DFT results

CuB2PS2 [Cc, No. 9] | r²SCANh | volume: 14 Å³/atom
orthorhombic BaCaSi [Pnma] | LAK | density: 3.41 g/cm³ | energy above competing phases: 8 meV/atom
tetragonal LaRu<sub>2</sub>P<sub>2</sub> [I4/mmm] | r2SCAN meta-GGA | density: 7.53 g/cm³ | cohesive energy: 5.81 eV/atom | states at Fermi level: 0.54 per eV per atom
Cs4RbAu5 [I4/m] | DFT (PBE) | energy of formation: -0.3 eV/atom
tetragonal La<sub>2</sub>O<sub>2</sub>(SO<sub>4</sub>) (lanthanum oxysulphate) [I-42m] | r2SCAN meta-GGA | volume: 15 Å³/atom
rhombohedral CoMnS<sub>2</sub> [R3m] | r²SCAN+rVV10 | energy of formation: -0.8 eV/atom
monoclinic CdAlGeN<sub>3</sub> [P2<sub>1</sub>] | HSEsol | volume: 12 Å³/atom
tetragonal BaMgHg<sub>2</sub>O<sub>4</sub> [I4/mcm] | r²SCAN+rVV10 | net moment: 0.0 μB/atom
Cs2Cd3Sn2 [R-3m], no spin | r2SCAN meta-GGA | energy of formation: -0.2 eV/atom
Ni9Sn [Cmmm], u: 7.8, double counting: fixed, kelvin: 600 | PBEsol+DMFT at 600 K with U = 7.8 eV and a fixed double counting, paramagnetic | paramagnet's gap by DMFT: 0.0 eV | mass enhancement by DMFT: 2.0 | electronic heat capacity coefficient γ by DMFT, per formula unit: 113.4 mJ/(mol K²) | paramagnet's largest lasting local moment along one axis by DMFT: 0.3 μB | largest instantaneous local moment along one axis by DMFT: 1.04 μB
trigonal Ti<sub>3</sub>FeB<sub>5</sub> [P-3m1] | r2SCAN meta-GGA | calculated band gap: 0.0 eV
orthorhombic GdMnB<sub>4</sub> [Cmmm] | r2SCAN meta-GGA | volume: 10 Å³/atom; vs measured: GdMnB4 (Pbam): volume = 9.87 Å³/atom (diffraction)
elpasolite cesium lithium yttrium chloride [Fm-3m] | diffusion Monte Carlo on cohesion (with LDA's fixed nodes) | cohesive energy by diffusion Monte Carlo: 4.07 eV per atom
trigonal CaMg<sub>3</sub>Se<sub>4</sub> [P3m1] | r2SCAN meta-GGA | electronic permittivity by r2SCAN: 4.44
TlHgCl3 [Pnma] | r²SCAN+rVV10 | density: 6.11 g/cm³ | energy above competing phases: 25 meV/atom | cohesive energy: 2.40 eV/atom
orthorhombic BiIrSe<sub>3</sub> [Pnma] | r²SCAN+D4 | net moment: 0.0 μB/atom
Mg2GaO2(BO3) [P2/m] | r2SCAN meta-GGA | energy of formation: -2.6 eV/atom
monoclinic ZrVSe<sub>4</sub> [P2/m] | r2SCAN meta-GGA | volume: 24 Å³/atom
tetragonal Zn<sub>2</sub>BeMnTe<sub>4</sub> [I-42m] | r²SCAN+rVV10 | volume: 27 Å³/atom
orthorhombic Ba<sub>2</sub>ZnAs<sub>2</sub> [Ibam] | DFT (PBE) | density: 5.23 g/cm³ | energy above competing phases: -62 meV/atom | cohesive energy: 3.14 eV/atom
cubic CeRh<sub>3</sub> [Pm-3m] | r2SCAN meta-GGA | volume: 16 Å³/atom; vs measured: volume = 16.28 Å³/atom (diffraction)
tetragonal LiMn<sub>2</sub>FeO<sub>4</sub> [I-4] | r²SCAN+U | lead of parallel spins with both orders on one structure: -256.7 meV per magnetic atom | change of the lead of parallel spins for each 1% more volume: 7.44 meV per magnetic atom | excess volume of parallel spins over the opposed order: 3.30 % | size of the moments with parallel spins over that in the opposed order: 1.03
RbYTe2 [R-3m] | DFT (PBE) | calculated least direct gap: 2.15 eV
rhombohedral PaNI [R-3m] | HSE06 hybrid DFT | calculated band gap: 0.5 eV